Sr2AsCl (R-3m), +2% biaxial strain in the (0001) plane by vdW-DF2 => volume 33.7 Å³/atom
CaCuAl (I4/mmm) by PBEsol => wavenumber of the lowest-lying optical phonon at the Brillouin zone centre (negative if imaginary) 72.83 cm⁻¹
tetragonal TlInTe2 (I4/mcm), at 1.5 GPa by r2SCAN => wavenumber of the lowest-lying optical phonon at the Brillouin zone centre (negative if imaginary) 23.87 cm⁻¹, isotropic average of the lattice thermal conductivity tensor at room temperature 0.655 W/(m·K), κ_lat ⊥ c at room temperature 0.397 W/(m·K), c-axis lattice thermal conductivity at room temperature 1.173 W/(m·K), mean κ_lat of the monoisotopic crystal at room temperature 0.659 W/(m·K); vs experiment: TlInTe2 (TlSe type, I4/mcm) at ambient pressure: thermal conductivity 0.5 W/(m K)
SrCuP (P-6m2) by PBEsol => formation energy per atom -0.83 eV atom⁻¹
CdAl4P4Te (R3m) by BEEF-vdW => average electron effective mass 0.37 m_e
TaPt (P4/mmm) by TPSS => formation energy per atom -0.63 eV atom⁻¹
Cu2GaGe3 (P-4m2) by HSE06 => volume 16.9 Å³/atom
Sr3Sn2O7 (Cmmm) by MACE-MPA-0 (machine-learned potential) (remark: doubtful: it relaxed to a cell whose proportions differ from the given one's by over 8%) => volume 16.1 Å³/atom; vs experiment: Sr3Sn2O7 (Cmcm): volume 14.12 Å³/atom (diffraction)
NbPd2 (Immm) by PET-OMat-S (machine-learned potential) => wavenumber of the lowest-lying optical phonon at the Brillouin zone centre (negative if imaginary) 126.8 cm⁻¹
NaBeAs (P4/nmm) by PBEsol => maximum phonon frequency at Γ (simulation cell) 533.0 cm⁻¹
InGa3Al3N7 (R3m) by r2SCAN => calculated E_g (direct) 1.321 eV
Pt2MgGa (P4/mmm) by r2SCAN => D_calc 13.28 g/cm³, average nearest-neighbor distance 2.684 Å, a-axis lattice constant 2.907 Å, lattice parameter c 7.163 Å, avg. NN distance at the Mg site (12 neighbors) 2.847 Å
InAlGe2 (P4/mmm) by r2SCAN => D_calc 5.852 g/cm³, average nearest-neighbor distance 2.879 Å, a-axis lattice constant 3.411 Å, lattice parameter c 7.002 Å, avg. NN distance at the Ge site (13 neighbors) 3.105 Å
Zr3S5Te (P3m1), at 1.5 GPa by HSE06+D3(BJ) => density of states within about 0.2 eV of the Fermi energy 0.163 states/eV per atom
AgZn2InSe4 (I-42m), -4.5% biaxial strain in the (001) plane, other dimensions held by HSE06 => calculated E_g (direct) 1.661 eV, strain energy per atom 42.70 meV atom⁻¹, average in-plane stress (tensile positive) -6.579 GPa
2H-SiC (P63mc), -3% uniaxial strain along [0001] by r2SCAN => strain energy per atom 17.21 meV atom⁻¹, uniaxial normal stress (compression negative) -17.89 GPa